Simulation summary

At the GW (G0W0@PBE) level, Ga2AlP3 (P3m1) shows a theoretical smallest valence-to-conduction band gap at the same k-point of 2.670 eV.

According to GLLB-SC, calcite-type zinc carbonate has a theoretical smallest valence-to-conduction band gap at the same k-point of 7.167 eV.

At the DFT-PBE level, ScAl2N3 (P3m1) shows a theoretical smallest valence-to-conduction band gap at the same k-point of 3.052 eV.

According to DFT-PBEsol, silver hexachloroplatinate (Fm-3m) (on the lattice of K2PtCl6) has a theoretical smallest valence-to-conduction band gap at the same k-point of 1.631 eV.

As measured, SrO (NaCl type, Fm-3m) at ambient pressure has a smallest direct gap of 5.79 eV (single crystal, 2 K, direct gap at X point). At the GW (G0W0@PBE) level, B1 strontium oxide (at 9 GPa) shows a theoretical smallest valence-to-conduction band gap at the same k-point of 4.886 eV.

Experimentally, unstrained SnS2 (P-3m1) has a smallest direct gap of 2.88 eV (optical measurement). According to GW (G0W0@PBE), 2H-SnS2 (P-3m1) (-0.5% biaxial strain in the (0001) plane) has a theoretical smallest valence-to-conduction band gap at the same k-point of 2.574 eV.

When SrTe (Fm-3m) is measured, the smallest direct gap is 3.6 eV (optical spectroscopy). At the rev-vdW-DF2 level, rock-salt SrTe (Fm-3m) shows a theoretical smallest valence-to-conduction band gap at the same k-point of 2.389 eV.

Experiment gives C (diamond, Fd-3m) at ambient pressure a smallest direct gap of 7.3 eV (Γ25'v to Γ15c). At the PBE+D3(BJ) level, diamond (carbon) (at 3 GPa) shows a theoretical smallest valence-to-conduction band gap at the same k-point of 5.716 eV.

In experiments on SiC (3C, F-43m) at ambient pressure, the smallest direct gap is 5.8 eV (X5v-X1c critical point transition, assigned with band calculation, reflectivity). According to PBE0@PBE, 3C-SiC (F-43m) (at 5 GPa) has a theoretical smallest valence-to-conduction band gap at the same k-point of 6.446 eV.

In the lab, unstrained SrSe (NaCl type, Fm-3m) shows a smallest direct gap of 4.47 eV (single crystal, 2 K, direct gap at X point). At the DFT (LDA) level, SrSe (Fm-3m) (on the lattice of BaSe) shows a theoretical smallest valence-to-conduction band gap at the same k-point of 2.101 eV.

According to HSE06@PBE, Ca2PI (R-3m) (-0.8% biaxial strain in the (11-20) plane) has a theoretical smallest valence-to-conduction band gap at the same k-point of 2.720 eV.

When GaP (F-43m) is measured, the smallest direct gap is 2.77 eV (298 K, spectroscopic ellipsometry). At the DFT-PBE level, gallium phosphide shows a theoretical smallest valence-to-conduction band gap at the same k-point of 1.591 eV.

At the HSE06@PBE level, magnesite (magnesium carbonate) (R-3c) shows a theoretical smallest valence-to-conduction band gap at the same k-point of 7.668 eV.

According to HSE06@PBE, Na2HgO2 (I4/mmm) (-3% biaxial strain in the (001) plane) has a theoretical smallest valence-to-conduction band gap at the same k-point of 3.087 eV.

In the lab, unstrained AlP (zincblende, F-43m) shows a smallest direct gap of 3.62 eV (300 K, excitonic gap, photoluminescence). According to GW (G0W0@LDA), zincblende aluminum phosphide (F-43m) (-1% uniaxial strain along [001]) has a theoretical smallest valence-to-conduction band gap at the same k-point of 3.963 eV.

At the PBE0@PBE level, rock-salt CaTe (Fm-3m) shows a theoretical smallest valence-to-conduction band gap at the same k-point of 4.261 eV.

Measurements on unstrained AlN (P63mc) find a band gap of 5.9 eV. According to GW (G0W0@PBEsol), aluminum nitride (-1.5% uniaxial strain along [11-20]) has a theoretical smallest valence-to-conduction band gap at the same k-point of 5.877 eV.

At the PBE0 level, ordered Sc0.5Al0.5N (P3m1) shows a theoretical smallest valence-to-conduction band gap at the same k-point of 5.354 eV.

According to PBE0@PBE, NaNCO (R3m) (+0.75% biaxial strain in the (0001) plane) has a theoretical smallest valence-to-conduction band gap at the same k-point of 6.881 eV.

At the HSE06@PBE level, rhombohedral KNbO3 (R3m) (-0.5% uniaxial strain along [0001]) shows a theoretical smallest valence-to-conduction band gap at the same k-point of 4.796 eV.

According to DFT-r2SCAN, ScInN2 (R3m) (+2.25% uniaxial strain along [11-20], other dimensions held) has a theoretical smallest valence-to-conduction band gap at the same k-point of 1.623 eV.

Measurements on unstrained KTaO3 (Pm-3m) find a smallest direct gap of 4.15 eV (295 K, spectroscopic ellipsometry). At the HSE06@PBE level, cubic potassium tantalate (-3.6% biaxial strain in the (001) plane) shows a theoretical smallest valence-to-conduction band gap at the same k-point of 4.558 eV.

At the PBE0@PBE level, β-strontium bromide shows a theoretical smallest valence-to-conduction band gap at the same k-point of 6.403 eV.

When AlSb (F-43m) is measured, the smallest direct gap is 2.3 eV (zincblende, 295 K, critical point E0, electroreflectance). At the DFT-HSE06 level, AlSb (F-43m) shows a theoretical smallest valence-to-conduction band gap at the same k-point of 2.362 eV.

According to GW (G0W0@PBE), YInN2 (P-4m2) has a theoretical smallest valence-to-conduction band gap at the same k-point of 2.192 eV.

According to PBE0, In3P2As (P3m1) has a theoretical smallest valence-to-conduction band gap at the same k-point of 1.553 eV.

At the DFT-PBEsol level, B2NP (P3m1) (+2.4% uniaxial strain along [1-100], other dimensions held) shows a theoretical smallest valence-to-conduction band gap at the same k-point of 0.662 eV.

In the lab, unstrained CaS (NaCl structure, Fm-3m) shows a smallest direct gap of 5.34 eV (2 K, at X). At the DFT-PBE level, calcium sulfide (Fm-3m) (on the lattice of SrS) shows a theoretical smallest valence-to-conduction band gap at the same k-point of 3.315 eV.

Experimentally, RbCl (Fm-3m) at ambient pressure has a band gap of 8.3 eV. According to AM05+SOC, rock-salt RbCl (Fm-3m) (at 1 GPa) has a theoretical smallest valence-to-conduction band gap at the same k-point of 5.239 eV.

When MgSe (zinc blende, F-43m) is measured, the band gap is 4.05 eV (300 K). At the GW (G0W0@PBE) level, rock-salt MgSe (Fm-3m) shows a theoretical smallest valence-to-conduction band gap at the same k-point of 3.881 eV.

According to PBE0@PBE, Mg3PbSe4 (P-43m) has a theoretical smallest valence-to-conduction band gap at the same k-point of 3.111 eV.

According to HSE06@PBE, Ba2NCl (R-3m) has a theoretical smallest valence-to-conduction band gap at the same k-point of 2.047 eV.